Simulation summary

compound	symmetry	case	theory	remark	result	experiment
Al4AsGaP4	#8	-	DFT (PBEsol)	-	lowest ω_opt(Γ) (< 0 if imaginary) 87.61 1/cm; average high-frequency dielectric constant 9.027; mean long-wavelength refractive index 3.005	-
Th2N2S	P-3m1	(11-20) surface, 12.0 Å film	DFT (PBEsol)	-	E_vac − E_CBM 2.24 eV	-
AgBiSTe	#129	-	r2SCAN meta-GGA	-	ΔEf -0.19 eV per atom	-
Fe2Ni5	#15	(110)-oriented surface, film thickness 8.0 Å	DFT-LDA	doubtful: it includes the strain energy of another functional's geometry	specific surface energy 3.12 J/m²	-
Cs2ErF6Na	#139	Rb_Cs, 1 of 6 replaced	DFT (PBEsol)	not the ground state; doubtful: the cells may be in different spin or electronic states, so their differences needn't come from the stated change	substitutional energy -0.57 eV	-
O2Zn	#205	-	HSE06 hybrid DFT	-	calculated band gap Eg 4.46 eV	O2Zn (Pa-3): band gap = 4.6 eV (nanostructure, optical absorption)
cubic KO3Ta	-	Al_Ta, 1 of 8 replaced	WC	-	net μ_spin per cell 1.919 μ_B; largest atomic spin magnetic moment 0.192 μ_B	-
Br4FeLi2	#65	Bi_Fe, 1 of 4 replaced	HSE06 hybrid DFT	-	calculated highest occupied to lowest unoccupied eigenvalue gap 0.412 eV; net μ_spin per cell 11 μ_B; largest atomic spin magnetic moment 3.522 μ_B	-
C7Ta5TiW	#160	Nb_Ta (site 5 of 5), doped with 20% niobium	r2SCAN meta-GGA	-	DOS within ~0.4 eV of EF 0.323 states/eV per atom	-
Ba4GeSi	#166	(11-20)-oriented surface, film thickness 8.3 Å	r2SCAN+D3(BJ)-ATM	-	specific surface energy 0.58 J/m²	-
ScY2Zn	#99	(110)-oriented surface, film thickness 12.1 Å	r2SCAN+SOC	doubtful: it includes the strain energy of another functional's geometry	specific surface energy 1.09 J/m²	-
CGeSi3	Imm2	-	rVV10	-	DOS within ~0.4 eV of EF 0.065 states/eV per atom	-